Computed values

ordered In<sub>0.8</sub>Ga<sub>0.2</sub>P (space group Imm2) was studied in PET-OMat-S (machine-learned potential), where its cell volume per atom equals 25.2 Å^3/atom. NaCl-type LiI was studied in r2SCAN, where its cell volume per atom equals 27.3 Å^3/atom. As measured, it has a volume of 27.00 Å³/atom (diffraction). Within PET-OMat-S (machine-learned potential), fcc Li is found to have a cell volume per atom of 20.1 Å^3/atom. Experiment gives it a volume of 21.35 Å³/atom (diffraction). Within PBEsol, Zn2InGaAl2O8 (space group C2/m, #12) is found to have a cell volume per atom of 10.5 Å^3/atom. 3C-SiC (space group F-43m) was studied in r2SCAN, where its cell volume per atom equals 10.3 Å^3/atom. Experimentally, it has a volume of 10.35 Å³/atom (diffraction). Within r2SCAN, HfGe2TiO8 (space group I-4) is found to have a cell volume per atom of 9.9 Å^3/atom. Within PBEsol, PdSeS (space group Pca2<sub>1</sub>) is found to have a cell volume per atom of 19.7 Å^3/atom. Ge2BiSbTe5 (space group Cm) was studied in PBE, where its cell volume per atom equals 33.4 Å^3/atom.